When a free-standing 2D crystal of Bi4 S3 Te3 is calculated with HSEsol, the calculated largest energy gap near the Fermi level is 1.345 eV and the calculated E_LUMO − E_HOMO is 1.345 eV.
When C substituting for N in Li2MnN2 [P-3m1] (12.5% C) is calculated with r²SCAN, the calculated largest energy gap near the Fermi level is 0.555 eV and the calculated E_LUMO − E_HOMO is 0.021 eV.
We ran HSE on a neutral Li interstitial in VS2O8 [R3] (33-atom cell) (remark: doubtful) and found that its calculated largest energy gap near the Fermi level is 1.175 eV.
We ran LDA+U on a Mo atom occupying a W lattice site (Mo_W) in tetragonal tungsten trioxide [P4/ncc] (1 out of 8) (remark: doubtful: the cells may differ in a second way, such as a distortion that only some of them made, so their differences needn't come from the stated change) and found that its calculated largest energy gap near the Fermi level is 1.182 eV and its calculated E_LUMO − E_HOMO is 1.182 eV. When WO3 (P21/c) is measured, the band gap is 2.7 eV (n-type).
We ran DFT-LDA on InGa3Se4 (indium gallium selenide) [P3m1] and found that its calculated largest energy gap near the Fermi level is 0.295 eV and its calculated E_LUMO − E_HOMO is 0.295 eV.
We ran PBE+D3(BJ) on S1 Se1 W1 [P3m1] and found that its calculated largest energy gap near the Fermi level is 0.778 eV and its calculated E_LUMO − E_HOMO is 0.778 eV. Experiment gives S1 Se1 W1 (P3m1) an optical gap of 1.84 eV (film, 1 layer, photoluminescence band centre).
We ran HSE on a neutral vacancy on the O sublattice (V_O) (next to 6 Li and 1 Ti) in Li8TiO6 (lithium titanium oxide) [P63cm] (supercell of 30 atoms) (remark: doubtful) and found that its calculated largest energy gap near the Fermi level is 2.768 eV.
We ran HSE on neutral interstitial O (O_i) in zinc chromite (ZnCr2O4) [I41/amd] (supercell of 28 atoms) and found that its calculated largest energy gap near the Fermi level is 4.110 eV, its calculated E_LUMO − E_HOMO is 4.110 eV, its total magnetization of the cell is 0.000 Bohr magnetons and its largest atomic spin magnetic moment is 2.890 Bohr magnetons.
When a Ge atom occupying a Sb lattice site (Ge_Sb) in PbSb2O6-type calcium metaantimonate [P-31m] (1 out of 16) is calculated with r²SCAN, the calculated largest energy gap near the Fermi level is 3.471 eV and the calculated E_LUMO − E_HOMO is 0.000 eV. In the lab, undoped CaSb2O6 (layered structure, P-31m) shows a band gap of 3.6 eV.
When cubic CsO4Cl is calculated with PBE+D3(BJ), the calculated largest energy gap near the Fermi level is 5.271 eV and the calculated E_LUMO − E_HOMO is 5.271 eV.
We ran HSE06@PBE on K3TaO8 (potassium tantalum oxide) [I-42m] and found that its calculated largest energy gap near the Fermi level is 5.516 eV and its calculated E_LUMO − E_HOMO is 5.516 eV.
When InGaAs2 (indium gallium arsenide) [P3m1] is calculated with HSE, the calculated largest energy gap near the Fermi level is 0.534 eV and the calculated E_LUMO − E_HOMO is 0.534 eV. In experiments on Ga0.5In0.5As (alloy, F-43m), the band gap is 0.75 eV.